Calculated properties

PET-MAD-S 1.6+D3(BJ) (machine-learned potential) predicts that GaAl5As6 (space group Pm) has an atomic volume of 22.6 A^3/atom. r2SCAN predicts that PdNiGeSi (space group Pmn2_1) ((100)-plane biaxial strain: -1%) has an atomic volume of 14.1 A^3/atom. PBEsol gives SnTiO4 (space group P-3m1) an atomic volume of 26.4 A^3/atom. PBE predicts that w-BN ((0001)-plane biaxial strain: +1%) has an atomic volume of 6.1 A^3/atom. Measurements on unstrained BN (F-43m) find a volume of 5.91 Å³/atom (diffraction). PBEsol predicts that Zn2SSe (space group P3m1) has an atomic volume of 20.7 A^3/atom. PET-OMat-S (machine-learned potential) predicts that Cu2Cd (space group P63/mmc) (-1% uniaxial strain along [11-20]) has an atomic volume of 14.8 A^3/atom. PBEsol gives La3YAl4O12 (space group Im-3m) (under 3 GPa pressure) an atomic volume of 10.4 A^3/atom. PBE predicts that LaYSc2O6 (space group P-6m2) (+1% uniaxial strain along [1-100]) has an atomic volume of 14.6 A^3/atom.